Computed values

| Compound | Space group | System | measured | Functional | Remark | Result |
|---|---|---|---|---|---|---|
| NbCrO4 | Cmcm | at the lattice parameters of CrVO4 | - | SCAN | - | electron effective mass 0.81 electron masses |
| Li2TiWO6 | P4/m | - | - | PBEsol | - | lowest optical phonon at the zone centre (negative if imaginary) -213.7 cm⁻¹ |
| Cd2SbCl | R-3m | - | - | PBE | - | density 5.711 g/cm³; mean distance to the nearest neighbour 2.985 Å; lattice constant a 4.345 Å; lattice constant c 20.39 Å; mean distance from the Sb site to its 6 nearest neighbours 2.937 Å |
| GaAlP2 | P3m1 | at 0.5 GPa | - | SevenNet-l3i5 (machine-learned potential) | - | volume 20.7 Å³ per atom |
| zinc-blende BP | F-43m | -1% uniaxial strain along [111] | unstrained BP (diamond-like, F-43m): density = 2.966 g/cm³; unstrained BP (zinc blende, F-43m): a = 4.538 Å (single crystal, 100 K, single-crystal XRD) | PBEsol | - | lattice constant a 4.508 Å; density 3.029 g/cm³; mean distance to the nearest neighbour 1.943 Å; shortest distance from P to its first shell of neighbours 1.943 Å; longest distance from P to its first shell of neighbours 1.955 Å; mean transverse strain 0.099 % |
| BiScO3 | R3c | at 5 GPa | - | PBEsol | - | bulk modulus 141 GPa |
| TiSi | Cmmm | +3% (001) biaxial strain | - | PET-OMat-S (machine-learned potential) | without LO-TO splitting | highest zone-center phonon 361 cm⁻¹ |
| Na2Ge2Cl3Br3 | P-4m2 | - | - | PBEsol | doubtful: the gap is so narrow that the bands may be inverted | electron effective mass 0.05 electron masses |
| KBiO3 | R-3c | - | - | SevenNet-0 (machine-learned potential) | without LO-TO splitting | highest zone-center phonon 553 cm⁻¹ |
| Tl2CO3 | C2/m | ε_biax = +4.5% in the (010) plane, all other strains zero | - | mBJ | - | calculated smallest direct gap 3.586 eV |
| Al2In3As3P2 | R3m | - | - | PBE+D3(BJ) | - | electron effective mass 0.06 electron masses |
| GaIn2Y3N6 | P4mm | - | - | BLYP | doubtful | hole mass (harmonic mean over directions) 0.947 m_e |